Calculated properties

Experimentally, InN (F-43m) has a highest zone-centre phonon of 457 cm⁻¹ (film, Raman scattering). We ran AM05 on InN (F-43m) (remark: without LO-TO splitting) and found that its maximum zone-center phonon frequency (no LO-TO splitting) is 441 1/cm.